Calculated properties

Experimentally, NbB2 (P6/mmm) has a resistivity of 32 μΩ cm (AlB2 type, 298 K), a resistivity of 12 μΩ cm (298 K, probably sintered sample) and an electron–phonon coupling constant of 0.36 (polycrystal, by McMillan's formula, McMillan formula from calorimetric Tc and Debye temperature).
Q: What does DFT-r2SCAN give for AlB2-type NbB2 (P6/mmm)?
A: The basal-plane resistivity due to electron-phonon scattering at 300 K is 9.963 μΩ·cm, the phonon-limited electrical resistivity ρ_c at 300 K is 9.888 μΩ·cm, the e-ph coupling constant is 0.801 and the average distance an electron travels between collisions at 300 K is 6.649 nm.

Task: estimate the PET-OMAD-S (machine-learned potential) result for AlB4N3P2 (R3m).
Answer: formation energy from the elements -0.60 eV/atom

Task: estimate the DFT-PBEsol result for tetragonal intermetallic CaSc2Au3 (P4/mmm).
Answer: DOS within ~0.2 eV of E_F 0.676 states/eV per atom, polycrystalline shear modulus in the Voigt-Reuss-Hill approximation 35.70 GPa, Young's modulus E in the Hill approximation 94.65 GPa, C11 130.0 GPa, C12 71.05 GPa and C13 68.08 GPa

Task: estimate the DFT-HSE06 result for BaSrPdAg (Amm2) (-2% biaxial strain in the (001) plane).
Answer: lowest optical phonon frequency at Γ (imaginary shown as negative) 61.34 cm^-1

Q: What does DFT-r2SCAN give for trigonal yttrium zinc germanide (YZn2Ge2) (P-3m1)?
A: The theoretical energy band gap is 0.00 eV.

Task: estimate the DFT (LDA) result for monoclinic magnesium zinc cadmium sulfide (Mg4ZnCdS6) (C2/m) (pressurized to 15 GPa).
Answer: theoretical minimum direct band gap 1.641 eV

Task: estimate the rVV10 result for orthorhombic W3MoSe4Te4 (Pmm2) (remark: doubtful).
Answer: electron effective mass m* 0.68 m₀

Task: estimate the DFT (LDA) result for Cs4TlBr5 (I4) (+1% biaxial strain in the (001) plane).
Answer: relative permittivity ε_r (electronic contribution, averaged over directions) 2.895, mean long-wavelength refractive index 1.701 and n_e − n_o 0.001

Task: estimate the DFT-r2SCAN result for rhombohedral MgCd3S2Se2 (R3m).
Answer: lowest optical phonon frequency at Γ (imaginary shown as negative) 50.83 cm^-1

In experiments on Ag2ZnSiS4 (Pc), the band gap is 3.28 eV (monoclinic, direct).
Task: estimate the r2SCAN+D3(BJ) result for wurtz-kesterite Ag2ZnSiS4.
Answer: theoretical minimum direct band gap 2.419 eV

Task: estimate the DFT-r2SCAN result for rhombohedral GeSi9 (R3m).
Answer: theoretical minimum direct band gap 1.731 eV

Q: What does DFT-r2SCAN give for tetragonal magnesium lanthanum silicide (Mg2LaSi2) (P4/mmm)?
A: The basal-plane resistivity due to electron-phonon scattering at 300 K is 17.32 μΩ·cm, the phonon-limited electrical resistivity ρ_c at 300 K is 35.65 μΩ·cm, the e-ph coupling constant is 0.270 and the average distance an electron travels between collisions at 300 K is 11.67 nm.